First-principles data

compound; space group; system; theory; remark; result; lab value
Sr2ScBiO6; R-3; -; hybrid DFT (HSE06); -; V/N 13.7 Å3/atom; -
Pb4MgS5; R-3m; -; PET-MAD-S 1.6 (machine-learned potential); -; lowest zone-centre optic mode frequency (negative when imaginary) 32.16 cm⁻¹; -
Zr2N2Se; P63/mmc; +1% (0001) biaxial strain; PET-OMAD-S+D3(BJ) (machine-learned potential); -; "ΔE vs. the undeformed cell 3.180 meV/atom; average in-plane stress (tensile positive) 3.418 GPa"; -
CuGa3As2Te2; P-4m2; -; r²SCANh; -; calculated smallest direct gap 0.913 eV; -
Fe5NiGa2; I4/mmm; -; PET-OMat-S (machine-learned potential); -; V/N 12.1 Å3/atom; -
InB3N3As; R3m; -; BEEF-vdW; -; electronic density of states near the Fermi level (within about 0.2 eV) 0.095 states/eV per atom; -
Mg2HgZn3Se6; P3m1; -; DFT (PBEsol); -; elastic-constant Debye temperature TD 222.7 K; -
TiPt2S2Se4; P3m1; -1.5% (0001) biaxial strain; HSE06+D3(BJ); -; "electronic density of states near the Fermi level (within about 0.2 eV) 0.135 states/eV per atom; ΔE vs. the undeformed cell 5.302 meV/atom; average in-plane stress (tensile positive) -2.972 GPa"; -
K2H2Te; C2/c; -; hybrid DFT (HSE06); -; ΔHf -0.68 eV per atom; -
SrCu2GeS3Se; P1; -; DFT (r2SCAN); -; V/N 21.9 Å3/atom; -
LiBeP; F-43m; -; DFT (PBEsol); -; "elastic tensor component C44 59.28 GPa; VRH Poisson's ratio 0.190; polycrystalline longitudinal elastic wave velocity vl 8.871 km/s; transverse wave speed cT in a polycrystalline solid 5.489 km/s; elastic-constant Debye temperature TD 773.5 K"; -
Si3C; C2/m; +0.75% (001) biaxial strain; GFN1-xTB (tight binding); -; "electronic density of states near the Fermi level (within about 0.2 eV) 0.324 states/eV per atom; ΔE vs. the undeformed cell 0.964 meV/atom; average in-plane stress (tensile positive) 1.286 GPa"; -
ordered Mg0.8Zn0.2O; Immm; -; DD-PBE0; -; calculated band gap Eg 6.24 eV; -
WZ InAs; -; (0001) biaxial strain, ε∥ = -4.5%, ε⊥ = 0; sX-LDA; -; calculated band gap Eg 0.40 eV; InAs (wurtzite, P63mc): band gap = 0.48 eV (nanostructure, 10 K, polarized photocurrent spectroscopy)
CsCl-type RuAl; -; [001], [110] shear strain component = +4.5%; PET-MAD-S 1.6 (machine-learned potential); -; "ΔE vs. the undeformed cell 10.64 meV/atom; shear stress component 5.701 GPa"; -
CaGeIn4O8; R3m; -; DFT (PBEsol); -; average electron effective mass 1.56 m0; -
wurtzite BeTe; -; -; PET-OMat-S (machine-learned potential); -; V/N 22.7 Å3/atom; -
TaCo3S4; P-43m; -; MACE-MPA-0 (machine-learned potential); not the ground state; "polycrystalline longitudinal elastic wave velocity vl 4.326 km/s; transverse wave speed cT in a polycrystalline solid 2.353 km/s; elastic-constant Debye temperature TD 299.7 K"; -
PtPd; I41/amd; -; TPSS; -; ΔHf -0.02 eV per atom; -
ordered In1.5Al0.5Te3; R3; -; HSE12s+SOC; -; calculated band gap Eg 0.00 eV; -
Sr4Sn2SiGe3; Cm; -; DFT (r2SCAN); -; "theoretical density 4.950 g/cm3; average nearest-neighbor distance ⟨dNN⟩ 2.864 angstrom; unit-cell parameter a 7.976 angstrom; lattice parameter b 9.366 angstrom; unit-cell edge length c 7.744 angstrom; angle between the a and c axes of the conventional cell 104.8 deg"; -
Ru2Si; Fm-3m; external pressure of 12 GPa; DFT (r2SCAN); -; lowest zone-centre optic mode frequency (negative when imaginary) 215.6 cm⁻¹; -
La4Zr4BiPb3; I4mm; -; hybrid DFT (HSE06); -; V/N 29.7 Å3/atom; -
NaCaLuH6; P-6; (0001) biaxial strain, ε∥ = -1.5%, ε⊥ = 0; AK13; -; "⟨ε∞⟩ 3.404; polarization-averaged long-wavelength refractive index 1.845; birefringence Δn (ne − no) 0.069"; -